Computed values

When tetragonal TiRhCuSi2 (No. 119) (on the lattice of ZrRhCuSi2) is calculated with PBEsol, the product of resistivity and electron mean free path along the c direction is 15.72 10⁻¹⁶ Ω m².

We ran SevenNet-0 (machine-learned potential) on orthorhombic MgCd3In2Bi2 (No. 69) (remark: doubtful: it relaxed to a cell whose proportions differ from the given one's by over 8%) and found that its enthalpy of formation is 0.00 eV atom⁻¹.

We ran DD-PBE0 on orthorhombic Cd2STe (No. 31) (at 0.5 GPa) and found that its calculated minimum vertical band gap is 1.290 eV.

We ran PBEsol on Mg2Sc2Zn (I4/mmm) (remark: doubtful: it relaxed to a cell whose proportions differ from the given one's by over 8%) and found that its mean atomic volume is 20.9 Å³ per atom.

We ran r2SCAN on orthorhombic Al2InGaAsSb3 (No. 38) (remark: without LO-TO splitting) and found that its top zone-centre optical mode is 323 cm^-1.

We ran LDA on cubic In4Ni4Bi3Sb (No. 215) and found that its average DOS within approximately ±0.4 eV of the Fermi level is 0.463 states/eV per atom.

When BaCaAu2Zn2 (P-3m1) is calculated with PET-MAD-S 1.6 (machine-learned potential), the wavenumber of the lowest-lying optical phonon at the Brillouin zone centre (negative if imaginary) is 52.26 cm^-1.

When monoclinic AgGaSeTe (No. 9) is calculated with PBEsol, the wavenumber of the lowest-lying optical phonon at the Brillouin zone centre (negative if imaginary) is 28.93 cm^-1.

We ran r2SCAN on HgZn4STe4 (I-4) and found that its enthalpy of formation is -0.54 eV atom⁻¹.

When orthorhombic barium magnesium fluoride (No. 63) is calculated with r2SCAN, the lattice parameter along the a axis is 4.154 Å, the lattice constant b is 14.27 Å, the c is 5.750 Å, the theoretical density is 4.631 g/cm3 and the mean nearest-neighbour distance is 2.076 Å. In the lab, BaMgF4 (orthorhombic, Cmc21) shows a density of 4.539 g/cm³ (293 K, X-ray density).

When orthorhombic HfIrSi2 (No. 31) is calculated with r2SCAN, the average DOS within approximately ±0.2 eV of the Fermi level is 0.366 states/eV per atom.

When ZnIn4N4S (R3m) is calculated with r2SCAN (remark: without LO-TO splitting), the top zone-centre optical mode is 598 cm^-1.

When monoclinic Zn2VO4 (No. 12) is calculated with PBEsol+SOC, the net spin moment is 0.14 Bohr magnetons per atom.

When Rb2IBrF2 (Cmcm) is calculated with AM05, the hole eff. mass (directional harmonic avg.) is 1.712 m_0.

We ran BLYP on rhombohedral Ga4AlPSb4 (No. 160) and found that its average DOS within approximately ±0.2 eV of the Fermi level is 0.040 states/eV per atom.

We ran HSE06 on triclinic SiGeN2O (No. 1) (+0.75% biaxial strain in the (001) plane) and found that its calculated minimum vertical band gap is 5.292 eV, its energy difference ΔE with respect to the unstrained lattice is 1.109 meV atom⁻¹ and its average of the two in-plane principal stresses (tension taken as positive) is 1.940 GPa.

We ran HSE06 on Pd3Au (I4/mmm) (at 4 GPa) (remark: without LO-TO splitting) and found that its top zone-centre optical mode is 207 cm^-1.

When monoclinic CdGaSbTe (No. 8) is calculated with PET-MAD-S 1.6 (machine-learned potential), the mean atomic volume is 32.0 Å³ per atom.

When orthorhombic V2GeSi3 (No. 38) is calculated with r²SCAN+rVV10, the calculated bandgap energy is 0.00 eV.

When tetragonal Ba2HfZrN4 (No. 82) is calculated with r2SCAN, the calculated minimum vertical band gap is 2.690 eV.

When rhombohedral BaSrF2 (No. 166) (+3% biaxial strain in the (0001) plane) is calculated with r2SCAN, the wavenumber of the lowest-lying optical phonon at the Brillouin zone centre (negative if imaginary) is 73.49 cm^-1.

We ran LDA+U+SOC on CsLiMnTe2 (I-4m2) (-0.8% biaxial strain in the (001) plane) (remark: not the ground state) and found that its largest single-site spin moment (m_max) is 4.519 Bohr magnetons and its max. abs. orbital moment on a single atom is 0.018 Bohr magnetons.

When SrPdPt2O6 (Cmmm) (+1.5% biaxial strain in the (100) plane) is calculated with r2SCAN, the lattice parameter along the a axis is 7.264 Å, the lattice constant b is 10.57 Å, the c is 3.267 Å, the theoretical density is 9.008 g/cm3, the mean nearest-neighbour distance is 2.062 Å and the shortest center-to-vertex distance in the Pd coordination polyhedron is 2.037 Å.

We ran r²SCAN+SOC on CsWBr6 (R-3m) (+4.5% biaxial strain in the (0001) plane, other dimensions held) and found that its average DOS within approximately ±0.2 eV of the Fermi level is 1.150 states/eV per atom, its energy difference ΔE with respect to the unstrained lattice is 7.871 meV atom⁻¹ and its average of the two in-plane principal stresses (tension taken as positive) is 0.607 GPa.

We ran PET-OMat-S (machine-learned potential) on AgTlI2 (I4/mcm) (at 3 GPa) and found that its mean atomic volume is 31.2 Å³ per atom. Experimentally, AgTlI2 (I4/mcm) at ambient pressure has a volume of 33.30 Å³/atom (diffraction).

When orthorhombic Ta3Ga4 (No. 71) is calculated with PET-OMAD-S (machine-learned potential), the maximum zone-centre vibrational frequency of the computational cell is 274.1 cm^-1.

We ran HSE06 on 3C-SiC (F-43m) (+4.5% biaxial strain in the (111) plane) and found that its calculated minimum vertical band gap is 5.240 eV. Experimentally, unstrained SiC (cubic, F-43m) has a smallest direct gap of 6.0 eV (300 K).

We ran PET-OMAD-S (machine-learned potential) on tetragonal CuNi2Al3 (No. 123) and found that its wavenumber of the lowest-lying optical phonon at the Brillouin zone centre (negative if imaginary) is 129.4 cm^-1.

When rhombohedral LaLiAuAg (No. 160) is calculated with PBEsol, the compression modulus is 61 GPa.

When monoclinic La2HfZn3In6 (No. 12) is calculated with PBEsol, the enthalpy of formation is -0.30 eV atom⁻¹.

When tetragonal TaAu3Zn2 (No. 123) (on the lattice of TaCu3Zn2) is calculated with WC, the average DOS within approximately ±0.2 eV of the Fermi level is 0.335 states/eV per atom.

We ran LDA on KNa2SbO4 (I-42m) and found that its enthalpy of formation is -1.69 eV atom⁻¹.